First-principles data

With r2SCAN+rVV10, we obtain for In4As3Se (I-42m) a net magnetic moment μ of 0.00 Bohr magnetons per atom.
Calculations on W17ZrSe36 (P-6m2) with r2SCAN+rVV10 yield a ρ_calc of 8.95 g/cc, a formation energy ΔEcp relative to the most competing phases of 30 meV/atom, a cohesive energy (E_coh) of 5.19 eV per atom and a N(EF) of 0.20 per eV per atom.
Calculations on the (015) surface of HfNb2Re (Immm) with r2SCAN yield a specific surface energy of 2.70 J m⁻².
In experiments on GaPO4 (P3121), the band gap is 7.1 eV. With r2SCAN, we obtain for α-GaPO4 a calculated band gap of 5.35 eV.
Calculations on Al8C32PN15H32Br24 (P1) with r2SCAN+D4 yield a ρ_calc of 2.64 g/cc and a formation energy ΔEcp relative to the most competing phases of 223 meV/atom.
Calculations on NbMn2S6 (001) (C2/m) with r2SCAN+rVV10 yield a WF of 5.50 eV.
Calculations on SnSc5Te5 (C2/m) with r2SCAN yield a ρ_calc of 5.38 g/cc, a formation energy ΔEcp relative to the most competing phases of 18 meV/atom, a cohesive energy (E_coh) of 4.45 eV per atom and a N(EF) of 0.28 per eV per atom.
Calculations on Mg5Tc2 (I4/mmm) with r2SCAN yield a ρ_calc of 3.95 g/cc, a formation energy ΔEcp relative to the most competing phases of 30 meV/atom, a cohesive energy (E_coh) of 3.00 eV per atom and a N(EF) of 0.38 per eV per atom.
With r2SCAN, we obtain for cubic pyrochlore Ti2Bi2O7 (331) (remark: perhaps lowered by a distortion) a specific surface energy of 0.76 J m⁻².
When Y3Sc2Ga3O12 (Ia-3d) is measured, the refractive index is 1.93 (garnet, at 1060 nm). With r2SCAN with independent particles and HSE06's gap, at long wavelengths, we obtain for Y3Sc2Ga3O12 (Ia-3d) (gap: HSE06, wavelength: 589, thickness: 500) a static refractive index in the independent-particle approximation of 1.90 and a Δn(ω→0) in the IPA of 0.000.
Calculations on Ba3In2O5F2 (I4/mmm) with r2SCAN+rVV10 yield a bulk modulus B of 102 GPa.
Calculations on hexagonal GaInO3 (10-10) with r2SCAN+rVV10 yield a valence band maximum below the vacuum level of 6.21 eV.
Calculations on ordered YTe0.25Se0.75 (P6_3/mmc) with r2SCAN yield a ρ_calc of 5.93 g/cc, a formation energy ΔEcp relative to the most competing phases of 6 meV/atom, a cohesive energy (E_coh) of 5.20 eV per atom and a N(EF) of 0.38 per eV per atom.
Calculations on Ca2Ge3O8 (R-3m) with r2SCAN+U, scaled to measurement yield a r²SCAN+U emission energy Eem of Mn²⁺ of 1.95 eV.
Calculations on Pd4Ti3 (I4/mmm) with r2SCAN yield an atomic volume of 15.5 Å³/atom.
Calculations on orthorhombic perovskite TiBaO3 (010) with r2SCAN+rVV10 yield a specific surface energy of 1.40 J m⁻².
Calculations on Mo2La2O7 (Pnnm) with r2SCAN+U yield an enthalpy of formation of -2.85 eV per atom.
With r2SCAN+U, we obtain for Li4Ni3Mn3W2O16 (Cm) an enthalpy of formation of -1.98 eV per atom.
Calculations on chalcopyrite AgAlSe2 (I-42d) with the study of doping limits (r2SCAN, against HSE06's band edges) yield an n-type doping limit below the conduction band minimum of 0.80 eV, a p-type dopability limit above the valence band edge of -0.15 eV and a lesser of the p-type doping limit above EV and the n-type doping limit below EC of -0.15 eV.
Calculations on Al3Ca2Ge (Cm) with r2SCAN yield a modulus of elasticity in shear of 33 GPa and a Young's modulus of 82 GPa.
With r2SCAN+rVV10, we obtain for SnHgTl2Se4 (I-42m) an atomic volume of 28.0 Å³/atom.
With r2SCAN, we obtain for Nb2YO5N (101) (Pnma) a specific surface energy of 1.23 J m⁻².
With PBEsol, we obtain for W (Pm-3n) a net magnetic moment μ of 0.00 Bohr magnetons per atom.
Calculations on Al3Ir4Li (I4/mmm) with r2SCAN yield an rms Fermi velocity of 11.09 10⁵ m/s, a ħω_p,a of 7.42 eV, a plasma frequency along the b axis of 7.42 eV and a c-axis plasma frequency of 6.83 eV.